Compound, Space group, Case, experiment, Functional, Remark, Result
L12 AlZr3, -, -, a = 4.372 Å (Cu3Au type), vdW-DF2, -, length of lattice vector a 4.452 angstrom
rutile NiF2, P42/mnm, -, "C33 = 220.8 GPa (300 K, ultrasonic pulse superposition), C44 = 46.5 GPa (300 K, ultrasonic pulse superposition), C66 = 99.4 GPa (300 K, ultrasonic pulse superposition)", DFT-LDA, -, elastic stiffness constant C33 241 GPa; elastic stiffness constant C44 41.9 GPa; elastic stiffness constant C66 112 GPa
CrF2, P2_1/c, -, "formation enthalpy = -181 kcal/mol (single crystal, 298 K)", "PET-OMATPES (a learned potential that was trained on r2SCAN), at its own relaxed structure and not DFT's", -, formation energy per atom -2.78 eV atom⁻¹
corundum-type Ta2Mg4O9, -, -, "static permittivity = 11.5 (powder, microwave dielectric measurement)", DFT (PBE), -, static dielectric constant κ 13.3
C15 ZrMo2, Fd-3m, -, -, revPBE+D3, -, elastic stiffness constant C33 278 GPa; elastic stiffness constant C44 71.1 GPa; elastic stiffness constant C66 71.1 GPa
HgCl2, Pnma, -, volume = 27.37 Å³/atom (diffraction), vdW-DF-cx, -, mean atomic volume 27.0 Å3/atom
HfPtSn, F-43m, -, -, vdW-DF3-opt2, -, formation energy per atom -0.96 eV atom⁻¹
Cu2Cs3I5, Pnma, -, -, optB88-vdW, -, formation energy per atom -1.08 eV atom⁻¹
BaSn2S5, Pccn, on the r2SCAN+rVV10 structure, "BaSn2S5 (orthorhombic): band gap = 2.35 eV (single crystal, approximate value)", B3LYP, -, calculated band gap 2.80 eV
BiAgP2Se6, R-3, -, "a = 6.644, c = 39.636 Å (powder X-ray diffraction)", vdW-DF-cx, -, length of lattice vector a 6.635 angstrom; cell parameter along the c axis 39.198 angstrom
Nb3Se5Cl7, P21/m, -, -, RPBE, it relaxed far from the starting structure, length of lattice vector a 10.328 angstrom; unit cell dimension b 12.781 angstrom; cell parameter along the c axis 9.059 angstrom; lattice angle β 103.48 deg
rock-salt RbF, Fm-3m, -, "a = 5.63 Å (NaCl structure, x-ray diffraction)", optB88-vdW, -, length of lattice vector a 5.635 angstrom